At the PBEsol level, YRh2Si2 in I4/mmm shows a basal-plane resistivity due to electron-phonon scattering at 300 K of 24.03 μΩ cm, a ρc (phonon-limited, 300 K) of 11.10 μΩ cm, a λep of 0.290 and a mean free path of electrons at 300 K of 10.24 nm.
When unstrained InTe (cubic rocksalt, Fm-3m) is measured, the electron–phonon coupling constant is 0.63 (by McMillan's formula, specific heat with McMillan formula). At the r²SCAN level, rock-salt indium monotelluride (-3% biaxial (111) strain at constant perpendicular cell length) shows a basal-plane resistivity due to electron-phonon scattering at 300 K of 17.06 μΩ cm, a ρc (phonon-limited, 300 K) of 16.13 μΩ cm, a λep of 0.615 and a mean free path of electrons at 300 K of 7.393 nm.